Computed values

1. NiSi2 in Pnnm: DFT-LDA volume 13.1 Å³/atom; vs experiment: NiSi2 (Fm-3m): volume 13.17 Å³/atom (diffraction)